First-principles data

PET-OMat-S (machine-learned potential) run on Hg2SSe in R-3m finished: single-crystal elastic constant C44 = 21.56 GPa, isotropic Poisson ratio (VRH) = 0.344, isotropic aggregate V_P = 3.073 km/s, polycrystalline transverse sound velocity = 1.499 km/s, Debye temperature Θ_D from the average sound velocity = 176.1 K
DFT-LDA run on TaW2MoSe8 in P3m1 finished: density of electronic states g(E) within roughly 0.4 eV on either side of the Fermi level = 0.201 states/eV per atom
MACE-MPA-0+D3(BJ) (machine-learned potential) run on WS₂ in P6₃/mmc, no. 194, +2.4% strain along [11-20], no Poisson relaxation finished: strain energy E_s = 8.041 meV atom⁻¹, uniaxial stress (tension positive) = 5.765 GPa
SevenNet-l3i5 (machine-learned potential) run on LuBiGa2O6 in P-3m1 finished: modulus of rigidity (Hill average) = 59.01 GPa, VRH-averaged elastic modulus E = 157.8 GPa, single-crystal elastic constant C11 = 218.1 GPa, single-crystal elastic constant C12 = 120.0 GPa, single-crystal elastic constant C13 = 140.3 GPa, single-crystal elastic constant C33 = 221.5 GPa
GGA-PBEsol run on rhombohedral AlBiO₃ in R3c, no. 161 finished: heat of formation = -2.17 eV atom⁻¹
PBEsol+D3 run on ZnMg₅S₆ in Cmmm, no. 65 finished: atomic volume = 17.1 Å³/atom
GGA-PBE run on Re2Se3S, sheet, -0.75% biaxial strain in its plane (remark: doubtful) finished: EA = 3.80 eV
r2SCAN+D3(BJ) run on In₃Au₂Sb in R3m, no. 160 (remark: doubtful: it includes the strain energy of another functional's geometry) finished: heat of formation = -0.20 eV atom⁻¹
PET-OMAD-S (machine-learned potential) run on thortveitite-type In₂Si₂O₇ (remark: without LO-TO splitting) finished: highest optical phonon frequency at Γ = 1126 cm-1; vs experiment: highest zone-centre phonon 1175 cm⁻¹ (infrared spectroscopy)
GGA-PBEsol run on TaTiPb₂O₆ in Fm-3m, no. 225, under an applied pressure of 4 GPa finished: density of electronic states g(E) within roughly 0.2 eV on either side of the Fermi level = 0.281 states/eV per atom
PBE+D3 run on Zn₂SSe in R3m, no. 160 (remark: doubtful: it includes the strain energy of another functional's geometry) finished: relative total energy (P3m1 phase taken as zero) = -1.06 meV atom⁻¹
DFT-LDA run on TaBiPb₂O₆ in Amm2, no. 38 (remark: doubtful: it includes the strain energy of another functional's geometry) finished: heat of formation = -1.89 eV atom⁻¹